First-principles data

Task: estimate the r2SCAN meta-GGA result for BeB2 in P6/mmm.
Answer: magnetic moment per atom 0.0 μB/atom

Task: estimate the r2SCAN meta-GGA result for TiHf2MgN4 in R-3m.
Answer: magnetic moment per atom 0.0 μB/atom

Task: estimate the phonons at Γ and the response to a field (r2SCAN+rVV10) result for BiS2 in C2/m.
Answer: εs (AMSET input) 52.9 and effective energy of the polar optical phonons 25 meV

Task: estimate the HSE06 hybrid DFT result for TaNb2B3O12 in I41/amd.
Answer: volume 9 Å^3/atom

Q: What does RPBE give for Mg2Ga in Pnma (compare: elements)?
A: The GGA-RPBE atomic volume is 21.08 Å^3/atom and the ΔEf (RPBE) is -0.119 eV per atom.
Experiment gives Mg2Ga (P-62c) a volume of 20.15 Å³/atom (diffraction) and a formation enthalpy of -27.2 kJ/mol (derived from measured fusion and liquid mixing enthalpies, fusion and mixing calorimetry).

Task: estimate the DFT (PBEsol) result for ScCoGa2Al11 in P4mm.
Answer: ρ_calc 3.73 g/cm3, decomposition energy (negative if stable) 48 meV atom⁻¹ and N(EF) 0.30 per eV per atom

Q: What does r2SCAN meta-GGA give for the (201) surface of Ta2NbB2 in P4/mbm?
A: The work function Φ is 4.3 eV.

Task: estimate the r2SCAN meta-GGA result for Cs2TiO3 in Cmce.
Answer: volume 23 Å^3/atom